Simulation summary

Crystal  Space group  System  Functional  Remark  Result  measured
rhombohedral Ag₃Al₂O₄  R-3m  -  DFT (r2SCAN)  -  formation energy -1.91 eV per atom  -
tetragonal Cu₃AsSe₄  I-42m  (102) face  DFT (r2SCAN)  -  adsorption energy of H by r2SCAN -0.31 eV  -
α-quartz-type GaAsO4  P3121  (01-12) surface  DFT (r2SCAN)  on (01−12), O next to Ga, H to O  energy of H2O's fragments side by side in the try's functional -0.58 eV  -
orthorhombic Ti₈SnO  C222₁  (001) face  DFT (r2SCAN)  -  work function 4.09 eV  -
monoclinic LuIr₄B₄  P2/c  -  DFT (r2SCAN)  -  calculated band gap 0.00 eV  -
rhombohedral ZnRhO₃  R-3  -  DFT (r2SCAN)  the magnetic order is undecided  net magnetic moment 0.20 μB per atom  -
Pb3O4  P21/c  -  hybrid DFT (HSE06)  -  calculated least direct gap 2.99 eV  -
TiMnAs  Pnma  -  DFT (r2SCAN)  -  net magnetic moment 0.69 μB per atom  -
orthorhombic WOTe₇Cl₅  Pcca  -  r2SCAN+rVV10  -  formation energy -0.68 eV per atom  -
orthorhombic CaAl₂O₄  Pmmn  -  DFT (r2SCAN)  -  volume 10.8 Å³ per atom  CaAl2O4 (P21/c): volume = 12.76 Å³/atom (diffraction)
monoclinic Li₂HgAl₂S₅  C2  -  hybrid DFT (HSE06)  -  calculated least direct gap 3.39 eV  -
BaZr4Tc3Sb  P4/nmm  -  DFT (r2SCAN)  -  formation energy -0.59 eV per atom  -
NbSbO5  Cc  -  hybrid DFT (HSE06)  -  calculated band gap 4.09 eV  -
orthorhombic PbWTe₃  Pnma  -  r2SCAN+rVV10  -  volume 28.0 Å³ per atom  -
AuZn16Ge8Si8As31  P1  -  r2SCANh  -  volume 21.9 Å³ per atom  -
orthorhombic RbSrCl₃  Pnma  -  an estimate of Eu²⁺'s light (r2SCAN+U ΔSCF and a learned potential's force constants, scaled to measurement)  -  estimated energy of Eu²⁺'s 5d-4f emission 2.93 eV  -
Ba2FeO4  I4/mmm  (001) surface  DFT (r2SCAN)  -  surface energy 0.37 J/m²  -
orthorhombic ZnRh₄O₈  Imm2  -  hybrid DFT (HSE06)  the magnetic order is undecided  net magnetic moment 0.15 μB per atom  -
trigonal Y₆GeTe₅  P-3m1  -  r2SCAN+D4  -  density 6.03 g/cm³; energy above competing phases 46 meV/atom; states at Fermi level 0.44 per eV per atom  -
SrCaSe2  R-3m  -  r2SCAN+rVV10  -  net magnetic moment 0.00 μB per atom  -
monoclinic CsHf₂₀HTe₈  Pm  ISPIN = 1  r2SCAN+rVV10  -  volume 27.6 Å³ per atom  -
Nb15VMn15Si  R3m  (10-11) surface, no spin  DFT (r2SCAN)  -  surface energy 2.97 J/m²  -
orthorhombic ordered Sc₀.₂₅Al₀.₇₅N  Cmmm  -  DFT (r2SCAN)  -  volume 9.1 Å³ per atom  -
orthorhombic YMg₂Au  Cmcm  (130) face  DFT (r2SCAN)  -  surface energy 1.03 J/m²  -
tetragonal Na₂BeSiSe₄  I-4  (301) face  DFT (r2SCAN)  -  surface energy 0.36 J/m²  -
monoclinic Cu₅AuGa₂Al₄O₁₂  P2/m  -  DFT (r2SCAN)  -  electronic permittivity by r2SCAN 5.64  -
Ca3Pt2  P4/mbm  -  DFT (r2SCAN)  -  shear modulus 29 GPa; Young's modulus 75 GPa  -
ZrSi  Cmmm  -  DFT (r2SCAN)  -  density 5.20 g/cm³; energy above competing phases 317 meV/atom; cohesive energy 5.84 eV/atom; states at Fermi level 0.43 per eV per atom  ZrSi (phase not stated): density = 5.65 g/cm³ (X-ray density)
hexagonal CaGd₃LuSi₃O₁₃  P6₃  -  hybrid DFT (HSE06)  -  calculated least direct gap 6.27 eV  -
hexagonal BaTiO₃  P6₃/mmc  (10-10) face  DFT (r2SCAN)  -  surface energy 0.83 J/m²  -
hexagonal NaSnN  P6₃mc  -  r2SCAN+rVV10  -  formation energy -0.23 eV per atom  -
tetragonal V₃WRe₅Al  I4/mmm  (107) face  DFT (r2SCAN)  -  surface energy 3.63 J/m²  -